When AuSbTe2 in #160 is calculated with PET-MAD-S 1.6 (machine-learned potential), the elastic tensor component C44 is 22.86 GPa, the Poisson's ratio (Voigt–Reuss–Hill average) is 0.314, the polycrystalline P-wave velocity is 2.893 km/s, the shear sound speed (polycrystalline) is 1.506 km/s and the θD^el is 166.1 K.

We ran rev-vdW-DF2 on PtTe in #166 and found that its lattice parameter along the a axis is 3.992 Å, its c-axis lattice parameter is 20.13 Å, its volumetric mass density is 11.58 g/cm³, its mean nearest-neighbour (NN) spacing is 2.622 Å and its mean spacing of neighbouring layers is 6.709 Å. Experimentally, it has a = 3.958, c = 19.819 Å (295 K, powder X-ray diffraction).

We ran PBEsol on I substituting for Te in ruthenium ditelluride in #205 (site fraction 1/16) (remark: doubtful: it includes the strain energy of another functional's geometry) and found that its substitutional energy is 0.68 eV.

When the (001) surface of aluminium tantalate in #13 (t_film = 9.8 Å) is calculated with r2SCAN, the ionization potential (IP) is 7.06 eV.

We ran HSEsol on a sheet of As2Se3 in P21/c (2 layers) and found that its computed smallest valence-to-conduction band gap at the same k-point is 1.999 eV. Experiment gives bulk As2Se3 (phase not stated) a smallest direct gap of 2.0 eV (single crystal, 300 K, optical absorption).

We ran PBE on C substituting for N (site 1 of 2) in β-silicon nitride (site fraction 1/16) (remark: doubtful) and found that its substitutional energy is 3.30 eV.

We ran PBE on the (100) surface of AuCuSn8 in #21 (t_film = 10.0 Å) and found that its DOS within ~0.2 eV of EF is 0.472 states/eV per atom.

We ran HSE03 on the (010) surface of MgO2Zn in #8 (t_film = 8.1 Å) and found that its computed VBM–CBM gap is 3.52 eV. Experimentally, Mg0.5Zn0.5O (alloy) has a band gap of 4.5 eV (film).

When Al2GaInO6 in #146 is calculated with r2SCAN (remark: doubtful: it includes the strain energy of another functional's geometry), the enthalpy of mixing ΔH_mix from the R3c end members InAlO3 and GaAlO3 is 17.84 meV per atom.

When Zr substituting for Nb in niobium arsenide in #109 (site fraction 1/18) is calculated with PBEsol, the substitutional energy is -0.61 eV.

We ran MACE-MPA-0 (machine-learned potential) on the (11-20) surface of CdO2Zn in #156 (t_film = 5.1 Å) and found that its specific surface energy is 0.68 J/m².

We ran PBE+D3(BJ) on Se substituting for Cl in ClHNa2 in #12 (+0.5% (10-10) biaxial strain ({211} of the parent cubic lattice), 1 out of 9 replaced) and found that its M_tot per cell is 1 μ_B and its largest local magnetic moment (spin contribution) is 0.882 μ_B.

We ran r2SCAN on Co3Cu3Fe2 in #99 and found that its DOS within ~0.4 eV of EF is 0.661 states/eV per atom, its spin polarisation near the Fermi level is -61.63 % and its largest local magnetic moment (spin contribution) is 2.951 μ_B.

When a neutral vacancy on the Mg sublattice in rock-salt magnesium sulphide (simulation box of 54 atoms) is calculated with r2SCAN, the average outward movement of the atoms coordinating the defect site is 0.070 Å and the maximum displacement of a host atom from its unrelaxed position is 0.070 Å.

When Ge2MgO4Zn in #6 is calculated with PBEsol, the average nearest-neighbor distance around Zn (CN = 3) is 1.958 Å.

We ran r2SCAN on the (10-10) surface of CHfN2Zr2 in #164 (t_film = 5.6 Å) and found that its work function Φ is 3.55 eV.